Ca2SnTe3 in Immm
functional: r2SCAN meta-GGA
largest Sn–ligand distance in the first coordination shell: 3.209 Å

indium metal (In) in I4/mmm
functional: vdW-DF-C09
ρλ figure of merit for basal-plane transport: 7.489 10⁻¹⁶ Ω m²
product of resistivity and electron mean free path along the c direction: 7.417 10⁻¹⁶ Ω m²

ZrAg5 in P-62m
functional: PET-OMAD-S (machine-learned potential)
lowest Γ-point phonon frequency excluding acoustic modes (imaginary reported as negative): 71.96 1/cm

SnGeC2 in Cmmm
functional: r2SCAN meta-GGA
frequency of the highest optical mode at Γ in the computed cell: 778.6 1/cm
enthalpy of mixing ΔH_mix from the P42/mnm end members GeC and SnC: 40.85 meV atom⁻¹

ordered Rb0.5K2.5P in P3m1, (0001) in-plane biaxial strain of -1.5%
functional: Hartree-Fock
mean atomic volume: 39 Å³/atom

ordered YSc0.5In0.5N2 in P4mm
functional: PET-MAD-S 1.6 (machine-learned potential)
elastic tensor component C44: 119.7 GPa
polycrystalline Poisson's ratio ν (Hill average): 0.213
polycrystalline P-wave velocity: 7.241 km/s
polycrystalline transverse sound velocity: 4.373 km/s
elastic Debye temperature θ_D: 605.5 K

CaIn2TiO6 in R3, at 3 GPa
functional: HSE06 hybrid DFT
calculated min. direct gap: 4.487 eV

Sc2IrAg in Fm-3m
functional: r2SCAN meta-GGA
elastic tensor component C44: 51.50 GPa
polycrystalline Poisson's ratio ν (Hill average): 0.357
polycrystalline P-wave velocity: 4.566 km/s
polycrystalline transverse sound velocity: 2.152 km/s
elastic Debye temperature θ_D: 275.0 K

Cd3Zn3SeTe5 in P3m1, +3% uniaxial strain along [0001], other dimensions held
functional: GLLB-SC
calculated min. direct gap: 0.625 eV

GaBNP in P3m1, at 4 GPa
functional: r2SCAN meta-GGA
mean atomic volume: 12 Å³/atom

Pd7Cd in Fm-3m, +2.4% uniaxial strain along [110]
functional: HISS
remark: doubtful
calculated E_gap: 0.0 eV

Mg2Hg2RhNi in C2
functional: HSE06 hybrid DFT
formation energy from the elements: -0.3 eV atom⁻¹

LiCuGa2Se4 in I-42m
functional: r2SCAN meta-GGA
average electron effective mass: 0.15 m₀

Ti4Co7Ni in P2/m, at a pressure of 20 GPa
functional: PBEsol+DMFT
maximum long-time d-shell magnetic moment in the paramagnetic phase: 0.197 μB
largest instantaneous d-shell magnetic moment: 1.636 μB
QP mass enhancement: 1.341

aluminium oxide (Al2O3) in R3m, (10-10) in-plane biaxial strain of +2.4%
functional: HSE06 hybrid DFT
cell length c: 17.73 Å
ρ: 3.656 g/cm^3
mean nearest-neighbour (NN) spacing: 1.857 Å
d_min(O–first shell): 1.736 Å
largest O–ligand distance in the first coordination shell: 2.027 Å
strain perpendicular to the (10-10) plane: -1.922 %
observed: unstrained Al2O3 (phase not stated): density = 4 g/cm³ (fiber)

CaSbAsO6 in P312
functional: r2SCAN meta-GGA
mean atomic volume: 12 Å³/atom

Sr6Bi3IBr2 in C2/m, (001) in-plane biaxial strain of +4.5%
functional: HSE06 hybrid DFT
largest Sr–ligand distance in the first coordination shell: 3.613 Å
strain perpendicular to the (001) plane: -4.815 %

TaRuCo in P63/mmc, at a pressure of 9 GPa
functional: SG4
lowest Γ-point phonon frequency excluding acoustic modes (imaginary reported as negative): 92.87 1/cm

Rb2SrSnS4 in I-42m
functional: LDA+SOC
average electron effective mass: 0.32 m₀

silver aluminium telluride (AgAlTe2) in I-42d, (110) in-plane biaxial strain of +1.6%
functional: HISS+SOC
calculated min. direct gap: 2.145 eV
observed: unstrained AgAlTe2 (I-42d): band gap = 2.3 eV

LaBi2O4Cl in P4/mmm
functional: HSEsol
calculated E_gap: 2.1 eV
observed: LaBi2O4Cl (P21/c): band gap = 2.79 eV (powder, optical absorption edge)

ordered AlP0.5As0.25Sb0.25 in R3m, at a pressure of 2 GPa
functional: r2SCAN+D3(BJ)
mean atomic volume: 22 Å³/atom

NiZnSi in Imma
functional: PET-OMat-S (machine-learned potential)
Hill shear modulus: 52.08 GPa
polycrystalline Young's modulus (Hill): 136.3 GPa
polycrystalline Poisson's ratio ν (Hill average): 0.308
polycrystalline P-wave velocity: 5.646 km/s
polycrystalline transverse sound velocity: 2.971 km/s
elastic Debye temperature θ_D: 407.7 K

La5LuBi2O6 in Cm
functional: MACE-MPA-0 (machine-learned potential)
bulk elastic modulus: 60 GPa

Cr3Si-type Ta3Pt
functional: WC
mean atomic volume: 17 Å³/atom

In2GaN2As in P3m1
functional: SCAN
DOS within ~0.2 eV of E_F: 0.083 states/eV per atom

KCd2BO3BrCl in R3
functional: Hartree-Fock
mean atomic volume: 27 Å³/atom

CrMn2Ga in Fm-3m, (001) in-plane biaxial strain of -1.2%
functional: r2SCAN+SOC
remark: doubtful: the run may have ended in a false, metastable or unconverged electronic or spin state
net spin moment: 2.9 μ_B/atom

strontium hexafluoroplumbate(IV) (SrPbF6) in Fm-3m
functional: WC
average electron effective mass: 0.94 m₀

Be2Cd2STe3 in Pmm2, on the lattice of Be2Hg2STe3
functional: HSE06 hybrid DFT
mean nearest-neighbour (NN) spacing: 2.512 Å
average Cd-site bond length (4 nearest neighbors): 2.730 Å

potassium hexafluoroarsenate(V) (KAsF6) in R-3, -1.5% uniaxial strain parallel to [0001]
functional: r2SCAN meta-GGA
lowest Γ-point phonon frequency excluding acoustic modes (imaginary reported as negative): 61.86 1/cm
direction-averaged optical dielectric constant: 1.975
long-wavelength refractive index n_∞ averaged over polarisation directions: 1.405
birefringence (n_e − n_o): 0.013

ZnVF6 in P312, on the lattice of ZnNbF6
functional: DFT (PBEsol)
remark: without LO-TO splitting
ω_max(Γ): 592 1/cm